Calculated properties

IrZn in P-6m2, No. 187 by DFT (r2SCAN) => net magnetic moment μ 0.0 μB/atom
Hf3SiO8 in I-42m by hybrid DFT (HSE06) => calculated lowest direct bandgap 6.60 eV
BaSb3 in C2/m by r²SCAN+rVV10 => net magnetic moment μ 0.0 μB/atom
Nb3VS6 in P6_322, No. 182 by DFT (r2SCAN) => calculated energy band gap 0.0 eV
Pb2TeCl2 in Pnma by r²SCAN+rVV10 => average surface energy of the equilibrium crystal shape 0.28 J m-2, Wulff area ratio A_{hkl}/A_total for the dominant form 34 %, Wulff shape flatness 1.23, elongation of the Wulff polyhedron 1.33, sphericity of the Wulff shape 0.89, ΔE_f (5 nm particle) -0.906 eV/atom
Mo2Be3B2 (0 1 0) in Cmmm, No. 65 by the study of adsorption in HSE06 (starting from r²SCAN's structures) (remark: on one of two sides that nearly tie) => E_ads of CO (HSE06) -1.254 eV
Li3AsO4 in Pmn21, (010) surface, atoms: as cut by HSE06, as a correction to r²SCAN+rVV10 => HSE06 ionization potential 7.25 eV, EA (HSE06) 0.70 eV
NiPd3S4 (1 0 2) in P4_2/m, No. 84, without spin polarization by DFT (r2SCAN) => surface energy σ 1.1 J m-2
brannerite-type MgV2O6 by DFT (r2SCAN) => mean atomic volume 11 A^3/atom; vs measured: volume = 11.28 Å³/atom (diffraction)
AgZnGaSe3 in C222_1, No. 20, neutral point defect V_Zn, in the zinc-rich limit by DFT (r2SCAN) => energy of formation 2.8 eV
Ca3Pt2P3 (0 4 1) in Cmcm, No. 63 by DFT (r2SCAN) => surface energy σ 0.8 J m-2
CaFe2O4-type SrY2O4 by DFT (r2SCAN) => formation energy per atom -3.6 eV/atom
BeZnGe2As4 in I-42m, No. 121, point defect Cl_i by the study of a defect (r²SCAN, against HSE06's band edges) => ΔE_f of the defect at midgap under optimal growth conditions for its formation 3.44 eV, interstitial formation energy at mid-gap (elemental reference) 1.36 eV
Ti6Ga2C in P4/mmm, No. 123 by DFT (r2SCAN) => largest atomic magnetic moment 0.71 μB, μ_0M_s 0.00 T, unsigned degree of spin polarisation at E_F 0.00 %, ferromagnetic stabilization energy relative to the lowest competing magnetic order -25 meV per magnetic atom
β-NaFeO2-type LiGaS2, gap: G0W0 by the Bethe-Salpeter equation (on r²SCAN's bands, from G0W0's gap) => calculated excitation energy of the lowest bright exciton (using the G0W0 quasiparticle gap) 4.68 eV
Li2Cu3Zn (01-12) in R-3m, No. 166 by DFT (r2SCAN) => surface energy σ 1.2 J m-2